Calculated properties

ZnIn₂GeO₆ [R3, no. 146], -0.8% strain applied along the [0001] axis
functional: vdW-DF-C09
theoretical bandgap energy: 1.46 eV

LuPt₂Al₂ [P4/nmm, no. 129], in the unit cell of LaPt₂Al₂
functional: r2SCAN+SOC
theoretical bandgap energy: 0.00 eV

Mg2LaSi2 [P4/mmm]
functional: HSE06
theoretical bandgap energy: 0.00 eV

Sn₂CdS₃ [I4/mmm, no. 139]
functional: HSE06
theoretical bandgap energy: 0.00 eV

KLaTi₂O₆ [Amm2, no. 38]
functional: HSEsol
theoretical bandgap energy: 3.27 eV

CrPd₃Au [C2/c, no. 15], ↑↓↑↓ spin stacking of (001) planes
functional: r²SCAN
theoretical bandgap energy: 0.00 eV

Rb2TiBrCl5 [I4mm], +2.25% uniaxial strain along [110]
functional: mTASK
theoretical bandgap energy: 2.87 eV

PtGe₄ [P3₁21, no. 152]
functional: r2SCAN+rVV10
theoretical bandgap energy: 0.00 eV

Ca₄Co₃Ir₃Pb₂ [R-3m, no. 166]
functional: LAK
theoretical bandgap energy: 0.00 eV

Cu₃AlS₄ [I-42m, no. 121]
functional: r²SCAN
theoretical bandgap energy: 0.00 eV

copper(II) metasilicate [Pmma, no. 51]
functional: PBEsol+D3(BJ)
remark: not the ground state
theoretical bandgap energy: 0.23 eV
measured: CuSiO3 (dehydrated dioptase, R-3): band gap = 3.52 eV (powder, 300 K, UV-VIS reflectance)

Nb₂Ir₃ [I4/mmm, no. 139]
functional: r²SCAN
theoretical bandgap energy: 0.00 eV